DFT results

Pt2S2SeTe (No. 156)
functional: r2SCAN+D3(BJ)
formation energy per atom: 0.05 eV/atom

InAlAsP (Pmm2)
functional: DFT-LDA
remark: without LO-TO splitting
highest phonon wavenumber at q = 0 (without LO–TO splitting): 407 cm⁻¹

WMoN2 (P-3m1), +3% uniaxial strain along [0001]
functional: DFT (PBE)
near-Fermi-level density of states (DOS, window half-width ≈ 0.2 eV): 0.492 states/eV per atom
⟨vF⟩: 6.857 10⁵ m/s
strain energy: 18.47 meV/atom
tension-positive uniaxial stress: 19.53 GPa

ordered RuGe0.5Si0.5 (No. 4), ε_[001] = -0.8%, uniaxial
functional: HSE06@PBE
remark: doubtful: the step to a band edge, which was taken from another method's bands, may not hold here
calculated band gap: 0.23 eV
experimental value: unstrained RuGe0.5Si0.5 (alloy, P213): band gap = 0.2 eV (electrical transport)

Fe2CoNi (No. 156)
functional: DFT (PBE)
near-Fermi-level density of states (DOS, window half-width ≈ 0.2 eV): 1.034 states/eV per atom
⟨vF⟩: 2.459 10⁵ m/s
spin polarization near the Fermi level: -62.55 %
highest spin magnetic moment among all atomic sites: 2.500 μ_B
free-carrier plasma energy averaged over all directions: 5.246 eV
Drude plasma frequency for light polarized in the basal plane: 5.419 eV

BaPSe3 (No. 14), ε_[001] = +0.8%, uniaxial
functional: PET-OMat-S (machine-learned potential)
average volume per atom: 30.5 Å³ per atom
experimental value: unstrained BaPSe3 (P21/c): volume = 28.68 Å³/atom (diffraction)

RuWCN (No. 186)
functional: r2SCAN meta-GGA
average volume per atom: 10.5 Å³ per atom

RuO4 (ruthenium(VIII) oxide) (No. 15), external pressure of 4 GPa
functional: r2SCAN+D3(BJ)
lattice parameter along the a axis: 8.743 Å
lattice constant b: 4.087 Å
c: 7.890 Å
density: 4.354 g cm⁻³
mean NN distance: 1.686 Å
shortest O–X distance (X in the first shell): 1.686 Å
experimental value: RuO4 (monoclinic, C2/c) at ambient pressure: density = 3.29 g/cm³ (298 K)

HfMoS4 (No. 187)
functional: PBE+D3(BJ)
lattice parameter along the a axis: 3.324 Å
c: 12.03 Å
density: 5.811 g cm⁻³
mean NN distance: 2.474 Å
shortest S–X distance (X in the first shell): 2.441 Å
longest S–X distance (X = first-shell neighbor): 2.507 Å

Ge2Si3 (Cm), -3% biaxial strain in the (010) plane, other dimensions held
functional: Tersoff (force field)
strain energy: 27.55 meV/atom
average in-plane normal stress (+ tensile, − compressive): -7.449 GPa

Na2FeO4 (sodium ferrate(VI)) (No. 63), ε_biax = -2.4% in the (001) plane
functional: r2SCAN meta-GGA
highest spin magnetic moment among all atomic sites: 1.298 μ_B

MgO (magnesia) (No. 216)
functional: HSE06 hybrid DFT
calculated lowest direct bandgap: 5.222 eV
experimental value: MgO (NaCl type, Fm-3m): band gap = 8.0 eV

In2Ga2N3As (No. 6), ε_[100] = +1.5%, uniaxial
functional: GFN1-xTB (tight binding)
strain energy: 1.147 meV/atom
tension-positive uniaxial stress: 1.490 GPa

Ba2RuSnO6 (No. 123)
functional: DFT (PBEsol)
near-Fermi-level density of states (DOS, window half-width ≈ 0.2 eV): 0.381 states/eV per atom
spin polarization near the Fermi level: -1.90 %
highest spin magnetic moment among all atomic sites: 1.135 μ_B

Pb2SbI (No. 156)
functional: DFT (PBEsol)
average volume per atom: 39.5 Å³ per atom

CeCuBi (No. 216)
functional: DFT (PBE)
formation energy per atom: -0.40 eV/atom

Ta2MoCN2 (No. 187)
functional: PET-OMat-S (machine-learned potential)
bulk elastic modulus: 328 GPa

TlAlNP (No. 160), external pressure of 3 GPa
functional: DFT (PBEsol)
density: 6.940 g cm⁻³
mean NN distance: 2.156 Å
average of the 4 shortest interatomic distances from the Al site: 1.989 Å

LaZn2 (Imma), at 4 GPa
functional: r2SCAN meta-GGA
lattice parameter along the a axis: 4.599 Å
lattice constant b: 7.647 Å
c: 6.950 Å
density: 7.328 g cm⁻³
mean NN distance: 2.709 Å
shortest Zn–X distance (X in the first shell): 2.514 Å
experimental value: LaZn2 (Imma): a = 4.677, b = 7.615, c = 7.749 Å (diffraction, on the paper's own axes)

VAl5 (No. 167), ε_biax = +2% in the (0001) plane
functional: r2SCAN meta-GGA
near-Fermi-level density of states (DOS, window half-width ≈ 0.4 eV): 0.343 states/eV per atom

MnCoAsBr (No. 156), external pressure of 4 GPa
functional: PW91
net magnetization: 0.60 μB per atom

Al4PAs2Sb (No. 156), with the lattice vectors of Ga4PAs2Sb
functional: GFN1-xTB (tight binding)
VRH shear modulus G: 23.60 GPa
aggregate Young's modulus Y (VRH): 58.76 GPa
C11: 70.40 GPa
C12: 27.47 GPa
C13: 13.69 GPa
C33: 95.70 GPa

wurtzite GaAs (P63mc)
functional: HSE06+D3(BJ)
calculated lowest direct bandgap: 1.281 eV
experimental value: GaAs (sphalerite, F-43m): band gap = 1.43 eV (at Γ)

wurtzite beryllium telluride
functional: DFT-LDA
average volume per atom: 21.4 Å³ per atom

Mn5FeSn2 (No. 38), ε_biax = +2.4% in the (010) plane
functional: rev-vdW-DF2
near-Fermi-level density of states (DOS, window half-width ≈ 0.2 eV): 0.949 states/eV per atom
spin polarization near the Fermi level: 9.30 %
highest spin magnetic moment among all atomic sites: 1.841 μ_B

δ-WN (P-6m2), -1.5% biaxial strain in the (0001) plane
functional: DFT-LDA
remark: without LO-TO splitting
highest phonon wavenumber at q = 0 (without LO–TO splitting): 522 cm⁻¹

Ta2V3Si (No. 194)
functional: r2SCAN meta-GGA
calculated band gap: 0.00 eV

Sb2Se (No. 64), external pressure of 6 GPa
functional: DFT (PBEsol)
lattice parameter along the a axis: 3.856 Å
lattice constant b: 13.43 Å
c: 10.98 Å
density: 7.532 g cm⁻³
mean NN distance: 2.746 Å
average of the 5 shortest interatomic distances from the Se site: 2.876 Å

CsLuTi2O6 (No. 38), external pressure of 4.5 GPa
functional: mBJ
electron effective mass m*: 1.86 m_e

KInHf2O6 (No. 123), external pressure of 7.5 GPa
functional: WC
calculated band gap: 0.21 eV

ordered Ge1.5Si1.5N4 (No. 174)
functional: HSE06@PBE
calculated band gap: 4.76 eV

Ni2CuAg (Amm2)
functional: DFT (PBEsol)
highest spin magnetic moment among all atomic sites: 0.157 μ_B